ordered MgS0.4Se0.4Te0.2 (space group I-4m2, No. 119) by optB88-vdW -> lowest optical phonon at the zone centre (negative if imaginary) 48.66 cm⁻¹
InSbCl3I3 (space group P3, No. 143), with the lattice vectors of BiSbCl3I3 by PBE+D3(BJ) -> lowest optical phonon at the zone centre (negative if imaginary) 44.44 cm⁻¹, mean electronic relative permittivity 4.819, long-wavelength refractive index (mean over directions) 2.195
PtSnS3Se (space group P3m1, No. 156) by DFT (LDA) -> calculated smallest direct gap 1.206 eV
MnBiSbTe4, sheet, +3.6% biaxial strain in its plane by PBE+U -> electron affinity 4.5 eV
ordered NiGe0.5Si0.5 (space group P2_1/m, No. 11) by DFT-PBE -> volume 13 Å³/atom
MoW2NbSe8 (space group Pmm2, No. 25), uniaxial strain ∥ [001]: +3%, transverse dimensions constant by PBE+D3(BJ) -> energy relative to the unstrained cell 9.456 meV/atom, uniaxial stress, positive in tension 4.996 GPa
GaSc3O6 (space group R3, No. 146) by DFT-r2SCAN -> calculated band gap 4.8 eV
orthorhombic lanthanum dititanate (space group Cmc2_1, No. 36), under biaxial strain of -2.25% in the (001) plane by rev-vdW-DF2 -> volume 13 Å³/atom; vs observed: unstrained La2Ti2O7 (P21): volume 12.65 Å³/atom (diffraction)
AgCuGeO3 (space group Pmm2, No. 25) by vdW-DF (remark: doubtful) -> density of states within about 0.4 eV of the Fermi level 0.218 states/eV per atom
rutile niobium dioxide (space group P4_2/mnm, No. 136) by MACE-MPA-0 (machine-learned potential) -> lowest optical phonon at the zone centre (negative if imaginary) 98.72 cm⁻¹
ordered AlSe0.75S0.25 (space group P3m1, No. 156) by PET-OMat-S+D3(BJ) (machine-learned potential) -> energy of formation -0.7 eV/atom
ordered In0.75Ga0.25As (space group R3m, No. 160), (0001)-plane biaxial strain: +1.6%, cell clamped out of plane by MACE-MPA-0 (machine-learned potential) -> lowest optical phonon at the zone centre (negative if imaginary) 37.14 cm⁻¹
ordered Al1.5Ga0.5O3 (space group R3, No. 146), P = 8 GPa by PET-OMAD-S+D3(BJ) (machine-learned potential) -> volume 8 Å³/atom
BaYCu2O5 (space group P4/mmm), -2.25% biaxial strain in the (001) plane by DFT-r2SCAN -> volume 12 Å³/atom
Ga2CaP2 (space group P6_3/mmc, No. 194), P = 3 GPa by DFT-r2SCAN (remark: without LO-TO splitting) -> top optical phonon 346 cm-1
ordered Mg0.25Zn0.75O (space group Pmm2, No. 25), uniaxial strain ε = -0.8% along [100] by DFT-PBEsol -> calculated smallest direct gap 1.295 eV; vs observed: Mg0.25Zn0.75O (alloy, P63mc): band gap 3.83 eV (film, optical absorption)